Simulation summary

Calculations on monoclinic hafnium oxide (P2_1/c) with OFR2 yield an atomic volume of 11 A^3/atom. Experimentally, it has a volume of 11.53 Å³/atom (diffraction).
With r²SCAN+SOC, we obtain for Ti2GeSi3 (Cm) a near-Fermi-level density of states (DOS, window half-width ≈ 0.2 eV) of 0.443 states/eV per atom.
With PBEsol, we obtain for Ti2Te (I4/mmm) an electron-phonon resistivity at 300 K of 20 μΩ cm.
With PBEsol, we obtain for MoNi3 (P63/mmc) (remark: without LO-TO splitting) a highest phonon wavenumber at q = 0 (without LO–TO splitting) of 275 1/cm.